DFT-PBEsol gives a two-dimensional (2D) nanosheet of GeBi₂Te₄ (ε_biax = +1% in plane) a lowest optical phonon at the zone centre (negative if imaginary) of 31.36 cm⁻¹.

DFT-PBE gives NaLaRu₂O₆ [No. 225] a magnetic moment of 0.33 μB/atom.

rSCAN gives In2B4N5As [P3m1] (remark: doubtful: the k-mesh, or the interpolation on it, may be too coarse) a density of states within about 0.4 eV of the Fermi level of 0.188 states/eV per atom.

SevenNet-0 (machine-learned potential) predicts that Pt₃Al₇ [No. 229] has a longitudinal speed of sound in a polycrystal of 4.419 km/s, a transverse speed of sound in a polycrystal of 1.632 km/s and an elastic Debye temperature of 214.1 K.

DFT-PBEsol gives Zn₃SeTe₂ [No. 156] a volume of 26.0 Å³/atom.

DFT (r2SCAN) predicts that HfZr₃N₄ [No. 65] ([100], [001] shear strain component = +1.12%) has a density of states within about 0.2 eV of the Fermi level of 0.325 states/eV per atom, an energy relative to the unstrained cell of 1.058 meV/atom and a shear stress of 2.541 GPa.

PET-OMat-S (machine-learned potential) gives AlB2-type VB2 [P6/mmm] (+1.6% uniaxial strain along [1-100], other dimensions held) a lowest optical phonon at the zone centre (negative if imaginary) of 437.9 cm⁻¹.

optB88-vdW predicts that HfZrCN [No. 156] (uniaxially strained by -1.2% along [1-100]) has a density of states within about 0.2 eV of the Fermi level of 0.307 states/eV per atom, a mean Fermi velocity of 5.216 10⁵ m/s, an energy relative to the unstrained cell of 2.368 meV/atom and a uniaxial stress, positive in tension of -5.053 GPa.

DFT (LDA) predicts that AgCuAuSn [No. 216] has a density of states within about 0.2 eV of the Fermi level of 0.228 states/eV per atom and a mean Fermi velocity of 10.84 10⁵ m/s.

PET-OMat-S (machine-learned potential) predicts that Al₂Cu [No. 164] ((11-20) biaxial strain, ε = +3%) has a lowest optical phonon at the zone centre (negative if imaginary) of 134.7 cm⁻¹.

DFT-PBEsol gives SnSi3CGe3 [Cm] (+0.75% biaxial strain in the (010) plane) a volume of 19.6 Å³/atom.

DFT-PBEsol gives NaLiGa₂Se₄ [No. 20] (uniaxially strained by +0.5% along [010]) a volume of 25.5 Å³/atom.

WC predicts that LuTeF [R-3m] (remark: doubtful: the gap is so narrow that the bands may be inverted) has an electron effective mass of 0.33 m_e.

As measured, unstrained CuGaSe2 (I-42d) has a volume of 21.76 Å³/atom (293 K, diffraction). PET-MAD-S 1.6 (machine-learned potential) predicts that CuGaSe2 [Pmn21] (-1% biaxial strain in the (100) plane) has a volume of 21.8 Å³/atom.

DFT (LDA) predicts that InGa₂As₃ [No. 44] (at p = 1 GPa) has a volume of 23.8 Å³/atom.

DFT-PBE gives a two-dimensional (2D) nanosheet of GaHO₂ (cell parameters taken from AuHO₂) a lowest optical phonon at the zone centre (negative if imaginary) of 143.0 cm⁻¹.

GLLB-SC gives a two-dimensional (2D) nanosheet of In₂Ga₂SSe₃ (ε_biax = +1.5% in plane) a computed smallest direct gap of 2.769 eV.

When CuI (F-43m) is measured, the volume is 27.74 Å³/atom (diffraction). PBE+D3(BJ) gives CuI [No. 156] a volume of 25.8 Å³/atom.

Experimentally, CoCl2 (CdCl2 type, R-3m) has a formation enthalpy of -313 kJ/mol, or -1.08 eV/atom. rev-vdW-DF2 gives CoCl₂ [No. 12] (remark: not the ground state) a formation energy of -0.68 eV/atom.

SevenNet-0 (machine-learned potential) predicts that YAgTi₂O₆ [No. 31] has a formation energy of -2.73 eV/atom.

PBE+D3(BJ) gives Se₃O₄ [No. 47] a density of states within about 0.4 eV of the Fermi level of 0.175 states/eV per atom.

DFT-PBE gives EuPd₂ [No. 227] (remark: doubtful) a density of states within about 0.2 eV of the Fermi level of 1.364 states/eV per atom and a spin polarisation near the Fermi level of 65.24 %.

DFT (LDA) gives Cd₂Sb₂Te₅ [No. 164] (uniaxially strained by +2.25% along [11-20]) a volume of 29.2 Å³/atom.

DFT-PBEsol predicts that CsRbPtCl6 [F-43m] (at 2 GPa) has a computed smallest direct gap of 1.655 eV.

DFT-PBEsol predicts that Sr4IBr7 [Cm] (on the lattice of Ca4IBr7) (remark: doubtful) has a hole mass (harmonic mean over directions) of 1.955 m_e.

HSE06+D3(BJ) predicts that ScInN₂ [No. 166] (uniaxially strained by +4.5% along [1-100]) (remark: doubtful: it includes the strain energy of another functional's geometry) has an energy relative to the unstrained cell of 45.20 meV/atom.

PBEsol+D3 predicts that Cu₂AsBr [No. 156] has a computed band gap of 0.00 eV.

PET-OMat-S (machine-learned potential) gives InAl₂P₂As [No. 156] a formation energy of -0.43 eV/atom.

PET-OMat-S (machine-learned potential) gives Nb₈Ni₂AlSi [No. 89] a shear modulus (Hill average) of 77.43 GPa, a Young's modulus (Hill average) of 202.6 GPa, an elastic constant C11 of 262.1 GPa, an elastic constant C12 of 137.2 GPa, an elastic constant C13 of 129.0 GPa and an elastic constant C33 of 270.5 GPa.

DFT-PBEsol gives W₂IrPt [No. 25] (remark: without LO-TO splitting) a highest zone-center phonon of 192 cm-1.

DFT (LDA) predicts that a two-dimensional (2D) nanosheet of HfSn₂S₃Se₃ (remark: doubtful) has an electron affinity of 6.14 eV.

Experiment gives SnO2 (P42/mnm) a shear modulus of 101 GPa (single crystal, Voigt-Reuss-Hill average of ultrasonic elastic constants), a Young's modulus of 233 GPa and a Poisson's ratio of 0.29 (298 K). DFT-PBEsol predicts that fluorite-type SnO2 [Fm-3m] has a shear modulus (Hill average) of 53.15 GPa, a Young's modulus (Hill average) of 145.2 GPa, an elastic constant C11 of 448.6 GPa, an elastic constant C12 of 46.02 GPa, an elastic constant C44 of 11.70 GPa and a Poisson's ratio (Hill average) of 0.366.